{"compound": "MgBaNa2P2O8", "space_group": "No. 147", "method": "PET-MAD-S 1.6 (machine-learned potential)", "volume [Å³/atom]": 12.1, "measured": "volume 12.17 Å³/atom (diffraction)"}